1. tetragonal Ba$_2$CaMg$_2$As$_2$F$_4$ (I4/mmm, tetragonal): r²SCAN bulk modulus 55 GPa
2. monoclinic Y$_5$Ga$_2$Pb$_{13}$ (P2/m, monoclinic): r²SCAN bulk modulus 55 GPa
3. triclinic Li$_4$Al$_2$Ti$_5$Nb$_4$O$_{25}$ (P1, triclinic): r²SCAN bulk modulus 168 GPa
4. triclinic ThMo$_6$Se$_2$S$_6$ (P$\bar{1}$, triclinic): r²SCAN bulk modulus 102 GPa
5. CdTe (Pm-3n): r2SCAN+rVV10 bulk modulus 33 GPa; vs measured: CdTe (F-43m): bulk modulus = 42.4 GPa
6. tetragonal ScMgAl$_2$ (P4/mmm, tetragonal): r²SCAN bulk modulus 75 GPa
7. rhombohedral Ti$_3$Mo$_4$C$_7$ (R$\bar{3}$m, rhombohedral): r²SCAN bulk modulus 323 GPa
8. Sb2Te2S (R-3m): r2SCAN+D4 bulk modulus 29 GPa
9. PaCoC2 (P4/nmm): r²SCAN bulk modulus 258 GPa
10. orthorhombic Ca$_4$GaSn$_3$ (Pmm2, orthorhombic): r²SCAN bulk modulus 42 GPa
11. orthorhombic TaNiB$_2$ (Pnma, orthorhombic): GGA-PBEsol bulk modulus 297 GPa
12. cubic Si$_3$As$_4$O$_{12}$ (I$\bar{4}$3d, cubic): r2SCAN+rVV10 bulk modulus 33 GPa